the cesium potassium palladium fluoride CsKPdF6 [F-43m, no. 216] was studied in DFT-PBEsol, where its computed E_gap equals 2.26 eV.
Within HSE06@PBE, clinoenstatite-type MgGeO3(001) surface (7.6 Å film) is found to have a computed E_gap of 3.68 eV. When bulk MgGeO3 (Pbca) is measured, the optical gap is 5.68 eV (polycrystal, 295 K, diffuse reflectance).
Sn2Ge2Hf3SiO16 [Pmm2] was studied in DFT-r2SCAN, where its computed E_gap equals 2.57 eV.
Within DFT (LDA), Mg4SiGe(11-20) surface [R-3m, no. 166] (9.0 Å film) is found to have a computed E_gap of 0.36 eV.
Within DFT (LDA), an atomically thin sheet of indium selenide InSe [R3m, no. 160] (2 layers) is found to have a computed E_gap of 1.02 eV. As measured, InSe (gamma, layered, R3m) has an optical gap of 1.9 eV (few layers, 2 layers, photoluminescence).
ScTaFeCo intermetallic [P4mm, no. 99] was studied in DFT-r2SCAN, where its computed E_gap equals 0.00 eV.
the hafnium titanium sulfide Hf2TiS6 [C2/m, no. 12] was studied in DFT-HSE06, where its computed E_gap equals 1.31 eV.
Within AM05, the lanthanum yttrium nitride La3YN4 [Pm-3m, no. 221] is found to have a computed E_gap of 0.00 eV.
Within DFT-PBE, the (100) surface of RuNiGe2 [P21] (14.3 Å film) is found to have a computed E_gap of 0.00 eV.
the sodium copper oxide NaCuO2 [C2/m, no. 12] was studied in DFT-PBE, where its computed E_gap equals 0.48 eV.
the tin silicide Sn3Si5 [Amm2, no. 38] was studied in DFT-PBEsol, where its computed E_gap equals 0.00 eV.
Ge2SeTe(010) surface [Cm, no. 8] (10.1 Å film) was studied in DFT-HSE06, where its computed E_gap equals 1.17 eV.